First-principles data

Q: What does PET-OMAD-S (machine-learned potential) give for MgCu2O3 (Pmmn) (+1% uniaxial strain along [100], other dimensions held)?
A: The energy difference ΔE with respect to the unstrained lattice is 0.898 meV per atom and the σ (uniaxial, tension positive) is 2.902 GPa.

Q: What does r²SCAN give for Fe2Si (P4/mmm) (spins ferromagnetic)?
A: The theoretical energy gap is 0.00 eV.

Task: estimate the r²SCAN+rVV10 result for Ba2LaRuO6 (#2).
Answer: maximum atom-resolved spin moment 2.134 μ_B
When it is measured, the ordered moment is 1.96 μB (powder, for Ru, neutron diffraction).

Task: estimate the r²SCAN result for In2AlN2Sb (P3m1).
Answer: mass per unit volume 5.880 g/cm^3, mean distance to the closest neighbouring atom 2.145 Å, a-axis lattice constant 3.487 Å, cell parameter along the c axis 21.80 Å and average of the 4 shortest interatomic distances from the Sb site 2.998 Å